Compound  Symmetry  System  Method  Remark  Result  measured
rock-salt TiN  Fm-3m  (001) surface, 6.3 Å film  GGA-PBE  doubtful: it includes the strain energy of another functional's geometry  specific surface energy 1.28 J m⁻²  -
CuAu-ordered Ga2PAs  -  neutral vacant As site, 32-atom cell  GGA-PBEsol  doubtful  total magnetization of the cell 0.251 μB; maximum local spin moment 0.015 μB  -
(10-11)-oriented Zn2SrSb2 surface  No. 164  6.9 Å film  GGA-PBEsol  -  specific surface energy 0.61 J m⁻²  -
Ge3Si7  No. 1  neutral vacant Ge site (site 2 of 3), 30-atom cell  rSCAN  doubtful  total magnetization of the cell 0.167 μB; maximum local spin moment 0.037 μB  -
KNbCl6  P21  Zr substituting for Nb, 1 in 4  PBE+D3(BJ)  -  unit-cell parameter a 6.858 Å; unit-cell parameter b 9.929 Å; cell parameter along the c axis 6.858 Å; mean dopant-site bond length (CN = 6) 2.467 Å; ΔV/V (per-atom volumes) 0.603 %  -
Pt2SnS6  -  2D sheet  r²SCAN  -  computed width of the largest electronic gap close to EF 1.737 eV; computed energy gap between occupied and unoccupied states 1.737 eV  -
(110)-oriented rock-salt BaTe surface  No. 225  9.8 Å film  GGA-PBEsol  -  ionization energy 4.05 eV  BaTe (cubic, Fm-3m): ionisation energy 4.8 eV (298 K, photoelectric threshold)
Nb6C5N  No. 162  -  WC  doubtful: it includes the strain energy of another functional's geometry  mixing energy relative to NbN and NbC in the P63/mmc structure -10.32 meV atom⁻¹  -
NiPtSi2  No. 6  -  GGA-PBEsol  -  mean atomic volume 13.4 A^3/atom  -
(110)-oriented Al2NiRu surface  No. 123  10.5 Å film  GGA-PBEsol  -  density of states within about 0.2 eV of the Fermi energy 0.559 states/eV per atom  -
PbSn4GeTe6  No. 12  -  PET-OMat-S (machine-learned potential)  -  mean atomic volume 32.4 A^3/atom  -
alpha-quartz SiO2  P3221  -  AM05  -  computed Eg^dir 6.197 eV  SiO2 (P42/mnm): optical gap 8.75 eV (single crystal, 290 K, optical absorption threshold)
Pd  No. 225  neutral N in an interstitial position, 27-atom cell  PW91  doubtful  density of states within about 0.4 eV of the Fermi energy 1.324 states/eV per atom  -
Zr2Hf2C3N  No. 166  neutral Hf-on-Zr antisite, 32-atom cell, from the pure elements  SevenNet-l3i5 (machine-learned potential)  -  formation enthalpy -0.27 eV  -
CaSrSi  No. 62  -  HSE06@PBE  -  computed Eg^dir 0.851 eV  -
Cd2PI  R3m  (11-20) surface, 6.5 Å film  PBE+D3  -  ionization energy 5.17 eV  -
AgCuAl2  P4mm  Au substituting for Ag, 1 in 8  GGA-PBE  -  density of states within about 0.4 eV of the Fermi energy 0.391 states/eV per atom  -
umangite (Cu3Se2)  -  (100) surface plane, 12.5 Å film  vdW-DF2  doubtful: it includes the strain energy of another functional's geometry  specific surface energy 0.80 J m⁻²  -
Sc3GaN4  I4/mmm  (100) surface, 11.2 Å film  HSE  -  computed energy gap 2.00 eV  -
SnGe2SeTe2  P3m1  -  vdW-DF  doubtful: it includes the strain energy of another functional's geometry  formation energy from the elements -0.20 eV atom⁻¹  -
(100)-oriented Pd2CaAs2 surface  No. 139  6.5 Å film  GGA-PBE  -  work function Φ 4.07 eV  -
AlInYN3  No. 156  neutral Al self-interstitial, 24-atom cell, from the pure elements  LDA  doubtful: it includes the strain energy of another functional's geometry  formation enthalpy 3.24 eV  -
In2Te5  No. 36  2D sheet, 1 layer  PBE0@PBE  -  computed energy gap 2.39 eV  -
2H-WSSe  -  -  r²SCAN  -  average electron effective mass 0.51 m_0  -